DFT results

Fe_{Mn} in MnAu3Cu4 [Pmma] (1 in 4) was studied in DFT-PBEsol, where its density of states within about 0.4 eV of the Fermi energy equals 0.426 states/eV per atom, its DOS spin polarization near E_F equals -32.16 %, its total spin magnetic moment of the cell equals 15 Bohr magnetons and its largest local spin magnetic moment μ_spin equals 3.798 Bohr magnetons.
A neutral Te vacancy (site 4 of 7) in HfZr3SeTe7 [Pm] (24-atom cell) was studied in rVV10, where its density of states within about 0.4 eV of the Fermi energy equals 0.483 states/eV per atom.
Within AM05, Cr substituting for Au in AuIn2 [Fm-3m] (1 in 8) is found to have a density of states within about 0.4 eV of the Fermi energy of 0.372 states/eV per atom, a DOS spin polarization near E_F of -6.77 %, a total spin magnetic moment of the cell of 4.067 Bohr magnetons and a largest local spin magnetic moment μ_spin of 3.749 Bohr magnetons.
Within DFT-PBEsol, Pb_{In} in Sc3Pd2In3 [P-62m] (1 in 9) is found to have a density of states within about 0.4 eV of the Fermi energy of 0.572 states/eV per atom.
Within hybrid DFT (HSE06), SrPdGa [P-62m] is found to have a density of states within about 0.4 eV of the Fermi energy of 0.432 states/eV per atom.
Co3Ni2O8 [C2/m] was studied in r2SCAN+rVV10, where its density of states within about 0.4 eV of the Fermi energy equals 0.423 states/eV per atom, its DOS spin polarization near E_F equals 14.09 % and its largest local spin magnetic moment μ_spin equals 1.435 Bohr magnetons.
V_{Ga}^{0} in Ti3Co2Ga3 [P31m] (24-atom cell) was studied in DFT (LDA), where its density of states within about 0.4 eV of the Fermi energy equals 0.673 states/eV per atom.
W substituting for In in PdIn [Pm-3m] (1 in 16) was studied in r2SCAN+SOC, where its density of states within about 0.4 eV of the Fermi energy equals 0.445 states/eV per atom.
Within optB88-vdW, v_{Zn}^{0} in Mg3Zn2Sn [P4/mmm] (54-atom cell) (remark: doubtful) is found to have a density of states within about 0.4 eV of the Fermi energy of 0.345 states/eV per atom.
Within hybrid DFT (HSE06), La4PS3 [I4/mmm] is found to have a density of states within about 0.4 eV of the Fermi energy of 0.373 states/eV per atom, a G_VRH of 48.61 GPa, a VRH-averaged elastic modulus E of 122.4 GPa, a C11 of 204.4 GPa, a C12 of 26.10 GPa and a C13 of 24.56 GPa.
V6RhCo [Pm-3] was studied in AM05, where its density of states within about 0.4 eV of the Fermi energy equals 1.028 states/eV per atom.
Hf2Mn3Fe [P63/mmc] was studied in vdW-DF2, where its density of states within about 0.4 eV of the Fermi energy equals 1.165 states/eV per atom, its DOS spin polarization near E_F equals 25.30 % and its largest local spin magnetic moment μ_spin equals 1.704 Bohr magnetons.
Fe substituting for Pd (site 1 of 2) in D022 TaPd3 [I4/mmm] (1 in 27) was studied in DFT-PBEsol, where its density of states within about 0.4 eV of the Fermi energy equals 0.445 states/eV per atom, its DOS spin polarization near E_F equals -14.10 %, its total spin magnetic moment of the cell equals 1.787 Bohr magnetons and its largest local spin magnetic moment μ_spin equals 2.019 Bohr magnetons.
Cd_{Ti} in α-TiAu (1 in 16) was studied in DFT (r2SCAN), where its density of states within about 0.4 eV of the Fermi energy equals 0.633 states/eV per atom.
Within DFT (r2SCAN), Sn_{As} in Nb3AsTe3 [P63/m] (1 in 6) is found to have a density of states within about 0.4 eV of the Fermi energy of 0.421 states/eV per atom.
Within OFR2, LaRuSn3 [I4mm] is found to have a density of states within about 0.4 eV of the Fermi energy of 0.454 states/eV per atom.
Within HISS, Pb_{Al} in G-phase MnAl12 (1 in 24) is found to have a density of states within about 0.4 eV of the Fermi energy of 0.226 states/eV per atom.
Within HSEsol, Bi_{Hf} in HfTiTe4 [P2/m] (1 in 4) is found to have a density of states within about 0.4 eV of the Fermi energy of 0.190 states/eV per atom.
Within DFT (r2SCAN), v_{Zr}^{0} in ZrNb2N3 [R32] (48-atom cell) is found to have a density of states within about 0.4 eV of the Fermi energy of 0.319 states/eV per atom.
Within DFT (r2SCAN), Mn7FeB8 [Cm] is found to have a density of states within about 0.4 eV of the Fermi energy of 0.281 states/eV per atom, a DOS spin polarization near E_F of -13.99 % and a largest local spin magnetic moment μ_spin of 2.241 Bohr magnetons.
Measurements on Co2FeSi (Fm-3m) find an ordered moment of 2.6 μB (L2_1 full Heusler, for Fe, 300 K, XMCD at L2). Heusler Co2FeSi was studied in hybrid DFT (HSE06), where its density of states within about 0.4 eV of the Fermi energy equals 0.111 states/eV per atom, its DOS spin polarization near E_F equals 99.93 % and its largest local spin magnetic moment μ_spin equals 3.298 Bohr magnetons.
V_{Fe}^{0} (site 3 of 4) in Th2Zn17-type Y2Fe17N3 (44-atom cell) was studied in DFT (r2SCAN), where its density of states within about 0.4 eV of the Fermi energy equals 0.518 states/eV per atom, its DOS spin polarization near E_F equals -25.85 %, its total spin magnetic moment of the cell equals 86.21 Bohr magnetons and its largest local spin magnetic moment μ_spin equals 3.017 Bohr magnetons.
Within DFT (r2SCAN), O_{i}^{0} in Ta8W [I4/mmm] (27-atom cell) is found to have a density of states within about 0.4 eV of the Fermi energy of 0.955 states/eV per atom.
Within DFT-PBEsol, MgLa12Al3 [P4/mmm] is found to have a density of states within about 0.4 eV of the Fermi energy of 1.214 states/eV per atom.
Zn_{Hf}^{0} in HfZnGa6 [P4/mmm] (32-atom cell) was studied in DFT-PBEsol, where its density of states within about 0.4 eV of the Fermi energy equals 0.388 states/eV per atom.
V_{Ge}^{0} (site 4 of 7) in SnGe11 [R3] (48-atom cell) was studied in DFT (r2SCAN), where its density of states within about 0.4 eV of the Fermi energy equals 0.150 states/eV per atom.
Within hybrid DFT (HSE06), Li_{Ta} in D022 tantalum trialuminide [I4/mmm] (1 in 9) is found to have a density of states within about 0.4 eV of the Fermi energy of 0.149 states/eV per atom.
Within hybrid DFT (HSE06), Pb substituting for In in InGa2 [Fd-3m] (1 in 8) (remark: doubtful) is found to have a density of states within about 0.4 eV of the Fermi energy of 0.440 states/eV per atom.
Within hybrid DFT (HSE06), Pd3Cu2 [I4/mmm] is found to have a density of states within about 0.4 eV of the Fermi energy of 0.461 states/eV per atom.
Within hybrid DFT (HSE06), Cr substituting for Pt in L10 CoPt [P4/mmm] (25% Cr) is found to have a density of states within about 0.4 eV of the Fermi energy of 0.403 states/eV per atom, a DOS spin polarization near E_F of -20.09 %, a total spin magnetic moment of the cell of 13.27 Bohr magnetons and a largest local spin magnetic moment μ_spin of 3.612 Bohr magnetons.
Within DFT-PBEsol, v_{C}^{0} (next to 6 Hf) in Hf5ZrC3N3 [Amm2] (24-atom cell) is found to have a density of states within about 0.4 eV of the Fermi energy of 0.268 states/eV per atom.
Within DFT (r2SCAN), Zr_{Ir} in Nb3Ir [Pm-3n] (1 in 8) is found to have a density of states within about 0.4 eV of the Fermi energy of 0.744 states/eV per atom.